{"compound": "trigonal AgLuTe2", "space_group": "P3m1, trigonal", "method": "HSE", "computed minimum vertical gap between the valence and conduction bands [eV]": 2.48}
{"compound": "tetragonal AlSbO4", "space_group": "I41md, tetragonal", "method": "HSE", "computed minimum vertical gap between the valence and conduction bands [eV]": 3.46}
{"compound": "monoclinic TiZrZn2N4", "space_group": "Pm, monoclinic", "method": "HSE06+D3", "computed minimum vertical gap between the valence and conduction bands [eV]": 2.77, "E_hull (compound itself excluded from the hull) [meV atom⁻¹]": 29}
{"compound": "RbSn2F5", "space_group": "P21/m", "method": "HSE", "computed minimum vertical gap between the valence and conduction bands [eV]": 4.29}
{"compound": "monoclinic MoK2O4", "space_group": "P21/c, monoclinic", "method": "r²SCAN", "computed minimum vertical gap between the valence and conduction bands [eV]": 5.01}
{"compound": "Cs2CuI3", "space_group": "Cmcm", "method": "HSE", "computed minimum vertical gap between the valence and conduction bands [eV]": 3.79}
{"compound": "tetragonal Cu2SrO2", "space_group": "I41/amd, tetragonal", "observed": "band gap = 3.3 eV (298 K)", "method": "r²SCAN", "computed minimum vertical gap between the valence and conduction bands [eV]": 2.12}
{"compound": "orthorhombic TlCl", "space_group": "Cmcm, orthorhombic", "observed": "TlCl (Pm-3m): smallest direct gap = 3.42 eV", "method": "HSE", "computed minimum vertical gap between the valence and conduction bands [eV]": 3.06}
{"compound": "trigonal NiS2", "space_group": "P-3m1, trigonal", "method": "r²SCAN", "computed minimum vertical gap between the valence and conduction bands [eV]": 0.60}
{"compound": "3R-ScAgO2", "method": "HSE", "computed minimum vertical gap between the valence and conduction bands [eV]": 4.16, "ρ [g/cm^3]": 5.54, "E_hull (compound itself excluded from the hull) [meV atom⁻¹]": -28}
{"compound": "orthorhombic CaBaSiS4", "space_group": "Pnma, orthorhombic", "method": "r²SCAN", "computed minimum vertical gap between the valence and conduction bands [eV]": 3.69}
{"compound": "rhombohedral CoRbO2", "space_group": "R-3m, rhombohedral", "method": "HSE", "computed minimum vertical gap between the valence and conduction bands [eV]": 4.12}
{"compound": "LiCuSe", "space_group": "P4/nmm", "method": "HSE", "computed minimum vertical gap between the valence and conduction bands [eV]": 2.02}
{"compound": "hexagonal NbKS2", "space_group": "P63/mmc, hexagonal", "method": "HSE", "computed minimum vertical gap between the valence and conduction bands [eV]": 1.54}
{"compound": "spinel Al2CdS4", "observed": "Al2CdS4 (tetragonal, I-4): band gap = 4.2 eV (approximate)", "method": "HSE", "computed minimum vertical gap between the valence and conduction bands [eV]": 3.54}
{"compound": "triclinic Pb2HF10P", "space_group": "P-1, triclinic", "method": "HSE", "computed minimum vertical gap between the valence and conduction bands [eV]": 6.97}
{"compound": "tetragonal TiPbO3", "method": "HSE", "computed minimum vertical gap between the valence and conduction bands [eV]": 3.57}
{"compound": "triclinic Cr2CuO7", "space_group": "P-1, triclinic", "method": "r²SCAN+U", "computed minimum vertical gap between the valence and conduction bands [eV]": 0.95}
{"compound": "rhombohedral CdPb2TeO6", "space_group": "R-3, rhombohedral", "method": "HSE", "computed minimum vertical gap between the valence and conduction bands [eV]": 4.15}
{"compound": "trigonal HgAsO3", "space_group": "P-31m, trigonal", "method": "HSE", "computed minimum vertical gap between the valence and conduction bands [eV]": 2.92}
{"compound": "NaAu(IO3)4", "space_group": "C2", "observed": "NaAu(IO3)4 (P1): band gap = 2.6 eV", "method": "HSE", "computed minimum vertical gap between the valence and conduction bands [eV]": 3.75}
{"compound": "cubic AlSrNaTeO6", "space_group": "F-43m, cubic", "method": "HSE", "computed minimum vertical gap between the valence and conduction bands [eV]": 3.20}
{"compound": "trigonal MgGeTe2", "space_group": "P-3m1, trigonal", "method": "r²SCAN+rVV10", "computed minimum vertical gap between the valence and conduction bands [eV]": 1.28}
{"compound": "monoclinic GaInS3", "space_group": "Cc, monoclinic", "observed": "GaInS3 (P61): band gap = 2.73 eV (imaging spectroscopic ellipsometry)", "method": "HSE", "computed minimum vertical gap between the valence and conduction bands [eV]": 3.12}